Simulation summary

6H-Ba4Ta2O9 in P63/m was studied in r²SCAN, where its volume per atom equals 17.7 Å³/atom. As measured, it has a volume of 17.83 Å³/atom (diffraction).

Within GGA-PBE, Na4AsBr in I4/mmm (-3% biaxial strain in the (001) plane, other dimensions held) is found to have a minimum optical phonon frequency ω_min at the Γ point (imaginary modes negative) of 49.49 cm-1.